Calculated properties

formula; space group; case; lab value; theory; result
GeHfO4; P63mc; P3m1 atomic arrangement with 100% mixed pairs; -; r2SCAN; energy relative to the P-6m2 order -17.24 meV/atom
Au; Fm-3m; -; volume 16.88 Å³/atom (293 K, diffraction); WC; volume 17.3 Å³ per atom
InCuO2; P4mm; -; -; PBEsol; "density of states within about 0.2 eV of the Fermi level 0.356 states/eV per atom; mean Fermi velocity 4.966 10⁵ m/s"
SnGeSSe; Pmc21; -; -; TPSS; calculated smallest direct gap 0.866 eV
Zr2SrBaO6; Fm-3m; (001)-plane biaxial strain: -1.6%; -; rigid-ion Morse (force field); "energy relative to the unstrained cell 10.81 meV/atom; mean in-plane stress, positive in tension -7.750 GPa"
Ta2LiRbO6; Amm2; (001)-plane biaxial strain: -1%; -; PBE; "lattice constant a 7.894 Å; lattice constant b 5.621 Å; lattice constant c 5.841 Å; density 7.052 g/cm³; mean distance to the nearest neighbour 2.013 Å; shortest distance from Li to its first shell of neighbours 1.937 Å"
GaInTl2Se4; I-42m; [001] axis strained uniaxially by +3%; -; PBE; "energy relative to the unstrained cell 5.185 meV/atom; uniaxial stress, positive in tension 1.960 GPa"
Co3Ni2Si10; C2/m; -; -; PBE; volume 12.9 Å³ per atom
rutile NiF2; P42/mnm; -; ordered moment 2 μB (tetragonal, for Ni, 23 K); PBE; largest spin moment on one atom 1.576 μB
gamma-InSe; -; under biaxial strain of +1% in the (0001) plane, other dimensions fixed; -; PBE+D3(BJ); "energy relative to the unstrained cell 1.538 meV/atom; mean in-plane stress, positive in tension 0.827 GPa"
Sn2GeSiO8; P2/m; (001)-plane biaxial strain: +0.75%; -; rigid-ion Morse (force field); volume 10.4 Å³ per atom
Ag2TaNbO6; R3; -3% biaxial strain in the (0001) plane; -; PET-MAD-S 1.6 (machine-learned potential); "energy relative to the unstrained cell 18.92 meV/atom; mean in-plane stress, positive in tension -8.747 GPa"
ZnPbCs2Br6; P4/mmm; -; -; PBEsol; formation energy -1.35 eV per atom
Mo4S2Se3Te3; Pm; +0.75% uniaxial strain along [100]; -; LDA; density of states within about 0.4 eV of the Fermi level 0.383 states/eV per atom
Li3PO4; Pnma; -; -; PBE; mean electron effective mass 0.62 electron masses
ordered GaP0.75As0.25; Cm; -; -; HSE06; calculated smallest direct gap 2.060 eV
Al6Cu2Rh; C2/m; -; -; PET-OMat-S (machine-learned potential); volume 16.6 Å³ per atom
MgZnAl4O8; Cm; -0.75% biaxial strain in the (001) plane; -; PBE+D3; mean electron effective mass 0.36 electron masses
NbZrHf4N6; P3m1; (0001)-plane biaxial strain: -3%; -; PBE; "density of states within about 0.4 eV of the Fermi level 0.310 states/eV per atom; energy relative to the unstrained cell 32.29 meV/atom; mean in-plane stress, positive in tension -15.48 GPa"
Au2CuGe3; P-3m1; +1.5% biaxial strain in the (0001) plane; -; PBE; calculated band gap 0.00 eV
WN2; P63/mmc; -; -; AM05; "shear modulus (Hill average) 238.5 GPa; Young's modulus (Hill average) 591.4 GPa; elastic constant C11 610.3 GPa; elastic constant C12 196.8 GPa; elastic constant C13 219.6 GPa"
ordered Hf0.5Ti0.5N; P4/mmm; [110] axis strained uniaxially by +1.6%; -; r2SCAN; volume 10.8 Å³ per atom
1T-HfS2; P-3m1; -2% biaxial strain in the (0001) plane; -; LDA; lowest optical phonon at the zone centre (negative if imaginary) 154.4 cm⁻¹
In2CuAgNi2; Amm2; -; -; r2SCAN; density of states within about 0.2 eV of the Fermi level 0.441 states/eV per atom